DFT results

r2SCAN meta-GGA run on Sc3TiNi4(111) (space group #123), no spin finished: work function = 3.47 eV
r2SCAN+rVV10 run on Ga2TeS2 (space group I41md) finished: formation energy = -0.69 eV/atom
r2SCAN meta-GGA run on Sc6Ni2Cd (space group Immm) finished: formation energy = -0.30 eV/atom
HSE06 hybrid DFT run on Lu4Al2O9 (space group P21/c) finished: magnetic moment = 0.00 μB/atom
Boltzmann equation in r2SCAN+U run on Zn2MnTa2O8 (space group #15) finished: share of the lattice thermal conductivity that is tunnelling between modes at 300 K by the Boltzmann equation in r2SCAN+U = 12.00 %, mean width of the phonons, as a share of their frequency, at 300 K by the Boltzmann equation in r2SCAN+U = 2.60 %
r2SCAN+rVV10 run on 2H-WTe2 (space group #194) finished: lattice thermal conductivity in r2SCAN with dispersion forces at 300 K in the best direction = 26.1 W/(m K)
r2SCAN meta-GGA run on Y2Rh9B6 (space group #191) finished: magnetic moment = 0.00 μB/atom
r2SCAN with the coupling to phonons run on Sc3AsTe2 (space group #15) finished: Sommerfeld coefficient γ in r2SCAN = 11.59 mJ/(mol K²)
r2SCAN meta-GGA run on Ba5Si8O21 (space group Cc), no spin finished: density = 3.88 g/cm³, cohesive energy = 6.34 eV/atom [measured: Ba5Si8O21 (C2/c): density 3.93 g/cm³ (Eu-doped)]
r2SCAN meta-GGA run on Pt5Ag (space group #164) finished: volume = 15.5 Å³/atom
Meep, on r2SCAN run on T′-La2PdO4 (space group I4/mmm) finished: contrast of the mask's dense lines = 100 %, mask's difference in best focus between two pitches = 11.8 nm
r2SCAN meta-GGA run on Ca3SnN3 (space group #148) finished: density = 3.61 g/cm³, energy above competing phases = 59 meV/atom, cohesive energy = 4.21 eV/atom
r2SCAN meta-GGA run on TbNiGe (space group #62) finished: least Grüneisen parameter of a zone-centre line above 50 cm⁻¹ = 0.28, highest zone-centre line's Grüneisen parameter = 1.70, highest zone-centre line's slope with pressure = 3.59 cm⁻¹ per GPa, highest vibration at Γ, without the longitudinal shift = 233 cm⁻¹, highest Raman-active line's slope with pressure = 3.59 cm⁻¹ per GPa, bulk modulus under hydrostatic pressure = 111 GPa
r2SCAN meta-GGA run on α-Na3AlF6 finished: density = 3.02 g/cm³, energy above competing phases = -34 meV/atom, cohesive energy = 4.61 eV/atom [measured: density 3 g/cm³ (cryolite)]
r2SCAN+U run on LuWO4 (space group #13) finished: theoretical Kane energy of the transition across the least direct gap = 0.02 eV, theoretical height of the onset of absorption above the band gap = 0.34 eV, birefringence at 589 nm = 0.139, refractive index at 589 nm = 2.30
r2SCAN+rVV10 run on GaAl4Sb5(100) (space group #44) finished: surface energy = 0.75 J/m2
G0W0 with the Wannier-Mott model (from r2SCAN) run on NaMgSb (space group #129) finished: energy of the lowest direct exciton by G0W0 and the Bethe-Salpeter equation = 2.19 eV
r2SCAN+rVV10 run on AgAsO4 (space group #15) finished: density = 4.78 g/cm³, energy above competing phases = 99 meV/atom, cohesive energy = 3.69 eV/atom
r2SCAN, with independent particles run on MgTi2O4 (space group #160) finished: film's extinction coefficient k at 193 nm = 0.47, film's refractive index n at 193 nm = 2.58, thickness for an optical density of 3 at 193 nm = 216 nm
r2SCAN+rVV10 run on Mg2CdO3 (space group P-3m1) finished: electrons' distance to the next band at their edge = 4.14 eV, holes' least distance to the next band, among the states near their edge = 0.00 eV, hole mass in the lightest direction = 1.21 mₑ, hole mass in the heaviest direction = 2.73 mₑ, distance from the holes' edge to the other spin's = 0.00 eV, holes' distance to the next band at their edge = 0.00 eV
r2SCAN meta-GGA run on Nd7Pt3 (space group P63mc) (remark: 4f moments left out) finished: magnetic moment = 0.00 μB/atom
HSE06+D3 run on BiSnO2Br (space group #107) finished: volume = 18.8 Å³/atom
r2SCAN meta-GGA run on Ti2SnO6 (space group #162) finished: lattice thermal conductivity in its best direction at 300 K by the Boltzmann equation in r2SCAN = 8.40 W/(m K), rise in the lattice thermal conductivity in r2SCAN at 300 K with one isotope of each element = 0.69 %
r2SCAN+U run on alpha-SrMnO3 (space group #194) finished: bulk modulus = 140 GPa [measured: bulk modulus 115.6 GPa (4-layer polytype, powder, synchrotron XRD in diamond anvil cell)]